Task: estimate the PBEsol result for tetragonal ordered Cd₀.₅Hg₀.₅Te [P4̄m2, No. 115] (remark: without LO-TO splitting).
Answer: highest optical phonon frequency at Γ 147 cm^-1

Q: What does AM05 give for tetragonal ordered Ta₀.₅Nb₀.₅Ru [P4/mmm, No. 123] (remark: without LO-TO splitting)?
A: The highest optical phonon frequency at Γ is 208 cm^-1.

Task: estimate the PBEsol result for cubic CSiO₄ [F4̄3m, No. 216] (remark: without LO-TO splitting).
Answer: highest optical phonon frequency at Γ 1304 cm^-1

Q: What does PET-OMat-S (machine-learned potential) give for cubic ordered Mo₃Ga₀.₅Al₀.₅ [Pm3̄, No. 200] (remark: without LO-TO splitting)?
A: The highest optical phonon frequency at Γ is 338 cm^-1.

Q: What does SevenNet-0 (machine-learned potential) give for trigonal ordered Ta₀.₅Nb₀.₅N [P3m1, No. 156] (remark: without LO-TO splitting)?
A: The highest optical phonon frequency at Γ is 641 cm^-1.

Task: estimate the r²SCAN result for delta′-Al₃Li (remark: without LO-TO splitting).
Answer: highest optical phonon frequency at Γ 377 cm^-1

Task: estimate the MACE-MPA-0 (machine-learned potential) result for rhombohedral magnesium cadmium zinc sulfide MgCd₂Zn₂S₅ [R3m, No. 160] (remark: without LO-TO splitting).
Answer: highest optical phonon frequency at Γ 355 cm^-1

Q: What does MACE-MPA-0+D3(BJ) (machine-learned potential) give for trigonal B₆Sb₅N [P31m, No. 157] (remark: without LO-TO splitting)?
A: The highest optical phonon frequency at Γ is 643 cm^-1.

Task: estimate the PBE result for Cs2AgInCl6 double perovskite [Fm-3m] (at 2 GPa) (remark: without LO-TO splitting).
Answer: highest optical phonon frequency at Γ 282 cm^-1
When Cs2AgInCl6 (Fm-3m) at ambient pressure is measured, the highest zone-centre phonon is 298 cm⁻¹ (powder, Raman spectroscopy).

Q: What does PET-OMat-S (machine-learned potential) give for tetragonal Fe-Pt-Ni compound FePtNi [I4mm, No. 107] (remark: without LO-TO splitting)?
A: The highest optical phonon frequency at Γ is 236 cm^-1.

Task: estimate the PBE result for hexagonal TiO₂ (titania) [P6₂22, No. 180] (lattice fixed to that of GeO₂) (remark: without LO-TO splitting).
Answer: highest optical phonon frequency at Γ 1082 cm^-1
Experiment gives unstrained TiO2 (rutile, P42/mnm) a highest zone-centre phonon of 24.78 THz (B2g mode, Raman scattering).

Q: What does LDA give for a sheet of SnS (remark: without LO-TO splitting)?
A: The highest optical phonon frequency at Γ is 300 cm^-1.